{"formula": "RbMg4Bi3", "sg": "#123", "xc": "r2SCAN", "hole conductivity effective mass (directional harmonic mean) [m₀]": 0.464}
{"formula": "BaSr3SeTe3", "sg": "#38", "case": "+2% biaxial strain in the (010) plane", "xc": "r2SCAN", "hole conductivity effective mass (directional harmonic mean) [m₀]": 0.452, "elastic strain energy [meV/atom]": 7.812, "mean in-plane normal stress in the tension-positive convention [GPa]": 1.616}
{"formula": "HfSSe", "sg": "#12", "case": "at 3 GPa", "xc": "mBEEF", "hole conductivity effective mass (directional harmonic mean) [m₀]": 0.480}
{"formula": "Hg2Zn3S2Se3", "sg": "Imm2", "xc": "r2SCAN", "hole conductivity effective mass (directional harmonic mean) [m₀]": 0.206}
{"formula": "MgHg2Be2Te5", "sg": "#119", "xc": "PBEsol", "hole conductivity effective mass (directional harmonic mean) [m₀]": 0.196, "shear modulus (VRH average) [GPa]": 18.19, "Young's modulus (Voigt–Reuss–Hill average) [GPa]": 48.35, "elastic tensor component C11 [GPa]": 75.34, "elastic tensor component C12 [GPa]": 24.52}
{"formula": "WMo2Se4Te2", "sg": "#156", "case": "+3.6% uniaxial strain along [11-20]", "xc": "LDA", "hole conductivity effective mass (directional harmonic mean) [m₀]": 0.657}
{"formula": "Sr3As2 (tristrontium diarsenide)", "sg": "#167", "xc": "PBEsol", "remark": "doubtful", "hole conductivity effective mass (directional harmonic mean) [m₀]": 1.119}
{"formula": "Tl2PbF2I4", "sg": "I4/mmm", "xc": "LDA", "remark": "doubtful: the gap is so narrow that the bands may be inverted", "hole conductivity effective mass (directional harmonic mean) [m₀]": 0.935}
{"formula": "AgAuB2S4", "sg": "#82", "xc": "r2SCAN", "hole conductivity effective mass (directional harmonic mean) [m₀]": 0.801}
{"formula": "CsLaSn2O6", "sg": "#123", "xc": "r2SCAN", "remark": "doubtful", "hole conductivity effective mass (directional harmonic mean) [m₀]": 2.156}
{"formula": "Ba2TiSnO6", "sg": "P4/mmm", "case": "+1.8% shear strain between [001] and [110]", "xc": "TASK", "remark": "doubtful", "hole conductivity effective mass (directional harmonic mean) [m₀]": 1.203}
{"formula": "orthorhombic caesium lead bromide", "xc": "WC", "hole conductivity effective mass (directional harmonic mean) [m₀]": 1.563, "observed": "hole mass 0.24 m_e (single crystal, angle-resolved photoelectron spectroscopy)"}